Computed values

At the PBE+D3 level, monazite-type europium orthophosphate shows a C33 of 166 GPa, a C44 of 49.0 GPa and a C66 of 45.8 GPa.
At the r2SCAN0 level, andradite (Ca3Fe2O12Si3) shows a C33 of 306 GPa, a C44 of 88.3 GPa and a C66 of 88.3 GPa. Experiment gives it a C44 of 85 GPa (andradite, garnet, single crystal, 298 K, 96 mol% andradite).
At the PBE+D3 level, cubic trivanadium silicide shows a C33 of 266 GPa, a C44 of 77.5 GPa and a C66 of 77.5 GPa. Measurements on V3Si (Pm-3n) find a C44 of 77.1 GPa (single crystal, 77 K, ultrasonic).
At the BLYP level, HoVO4 (I41/amd) shows a C33 of 285 GPa, a C44 of 44.4 GPa and a C66 of 21.1 GPa. When it is measured, the C33 is 310.5 GPa, the C44 is 48.5 GPa and the C66 is 16.07 GPa.
According to r2SCAN+D4, orthorhombic gadolinium ferrite has a C33 of 299 GPa, a C44 of 91.3 GPa and a C66 of 116 GPa.
According to RPBE, beta-B2HfO5 has a C33 of 401 GPa, a C44 of 138 GPa and a C66 of 108 GPa.
At the revTPSS level, gupeiite (triiron silicide) shows a C33 of 326 GPa, a C44 of 176 GPa and a C66 of 176 GPa. In the lab, it shows a C44 of 135.55 GPa (DO3).
At the rVV10 level, hexagonal close-packed thulium shows a C33 of 94.6 GPa, a C44 of 29.8 GPa and a C66 of 30.2 GPa. As measured, Tm (P63/mmc) has a C33 of 81.5 GPa (ultrasonic velocities at room temperature) and a C44 of 28.2 GPa (ultrasonic velocities at room temperature).